crystal  symmetry  functional  result  experimental value
cubic Mg9NiAu6  Pm-3m  r²SCAN  incompressibility 85 GPa  -
orthorhombic B3AsP2  Cmc21  r²SCAN  cell volume per atom 12.3 A^3/atom  -
tetragonal Ti2CO  I41/amd  r²SCAN  cell volume per atom 10.0 A^3/atom  -
monoclinic Bi2MgO4  P21/c  r2SCAN+rVV10  incompressibility 47 GPa  -
RbGa3F8  P4/nmm  r2SCAN+rVV10  hole self-trapping energy 1.63 eV; self-trapped hole level depth 3.13 eV  -
TaAgAl  P4/nmm  r²SCAN  cell volume per atom 16.8 A^3/atom  -
MgZrF6  Fm-3m  r²SCAN  incompressibility 82 GPa  -
(100) cubic Sc2Ti6N7 surface  Fm-3m  r²SCAN  surface energy 1.57 J m⁻²  -
tetragonal TiVO3(PO4)  P4/n  HSE  ΔE_f -2.59 eV atom⁻¹  -
monoclinic NaSiSe2  P2/c  r2SCAN+rVV10  total magnetic moment per atom 0.00 μ_B/atom  -
(021) orthorhombic YSn2Ge surface  Cmcm  r²SCAN  work function 4.45 eV  -
tetragonal SrPbIn2Ge8N14  P-4  r²SCAN  cell volume per atom 12.7 A^3/atom  -
BaAl2HfO6  C2  r²SCAN  cell volume per atom 14.5 A^3/atom  -
monoclinic Y2Te2O7  P2/c  a fit to the RPA's screening (on r2SCAN's bands)  inverse screening length 1.36 Å⁻¹  -
HfTi2O6  Pbcn  HSE  calculated direct band gap 4.92 eV; bandgap calculated with spin–orbit coupling (SOC) 4.90 eV; density 6.56 g/cm³; energy relative to competing phases 21 meV per atom  -
Fe11O12  P-1  r2SCAN+U  total magnetic moment per atom 0.00 μ_B/atom  -
(111) cubic Ca2RuH6 surface  Fm-3m  r2SCAN+rVV10  surface energy 0.73 J m⁻²  -
orthorhombic lead dioxide (PbO2)  Pnma  r²SCAN  cell volume per atom 14.1 A^3/atom  PbO2 (P42/mnm): volume 13.88 Å³/atom (diffraction)
rhombohedral tricalcium tungstate (Ca3WO6)  R3  r2SCAN+U  modulus of elasticity in shear 58 GPa; E-modulus 151 GPa  -
rhombohedral MgB2N2  R-3m  r2SCAN+rVV10  modulus of elasticity in shear 241 GPa; E-modulus 553 GPa  -
(01-15) rhombohedral Sr2Al2C2O surface  R-3m  r²SCAN  surface energy 0.83 J m⁻²  -
hexagonal Ca3BiI3  P63/mmc  r2SCAN+rVV10  calculated direct band gap 0.08 eV  -
rhombohedral magnesium dichromate (MgCr2O7)  R-3m  DD-r2SCANH  calculated bandgap energy 5.54 eV  -
orthorhombic Be2GaPN4  Pmn21  an optimally tuned hybrid (PBE-based)  tuned amount of Fock exchange in the short range 27.3 %; spread Ω of the Wannier function used in the optimal tuning 1.31 Å²  -